DFT results

* C7H7NO3S in P-1, under 4 GPa pressure: r²SCAN+D3(BJ) computed band gap E_g 1.67 eV
* CsRbIrCl4Br2 in I-4m2: GGA-PBEsol degree of spin polarisation around E_F -64.31 %, highest spin magnetic moment among all atomic sites 0.523 μ_B
* rutile VO2 in P42/mnm, -2.25% uniaxial strain along [110]: revTPSS magnetic moment per atom 0.33 μB/atom
* Mn3SrO4 in P4/mmm, at the lattice parameters of SrCu3O4: r²SCAN mean nearest-neighbour (NN) spacing 2.009 Å, average Mn-site bond length (4 nearest neighbors) 1.927 Å
* Ru3YB2 in P6/mmm: PET-OMat-S (machine-learned potential) average volume per atom 13.2 Å^3/atom [experimental value: volume 13.13 Å³/atom (diffraction)]
* GeBiTe3 in R-3: rev-vdW-DF2 (remark: doubtful: the gap is so narrow that the bands may be crossed or inverted) computed band gap E_g 0.14 eV
* Co2W in C2/m: RPA@r²SCAN ΔE_f 0.16 eV atom⁻¹
* PtS2 in P63mc, at the lattice parameters of PbS2: DFT-LDA (remark: doubtful: it relaxed to a cell whose proportions differ from the given one's by over 8%) average electron effective mass 0.31 m0
* Ti2GeN in P63/mmc: r²SCAN DOS within ~0.2 eV of E_F 0.506 states/eV per atom
* WScF6 in Fm-3m: optB88-vdW DOS within ~0.2 eV of E_F 1.414 states/eV per atom, modulus of rigidity (Hill average) 28.13 GPa, isotropic Young's modulus in the Voigt–Reuss–Hill (VRH) scheme 77.31 GPa, stiffness matrix element C11 266.8 GPa, stiffness matrix element C12 20.33 GPa, stiffness matrix element C44 3.11 GPa
* RuLa3Si in Pm-3m: HSE DOS within ~0.2 eV of E_F 0.367 states/eV per atom
* Hg2Pb4S5Se in P3m1, at the lattice parameters of Cd4Hg2S5Se: r²SCAN DOS within ~0.4 eV of E_F 0.152 states/eV per atom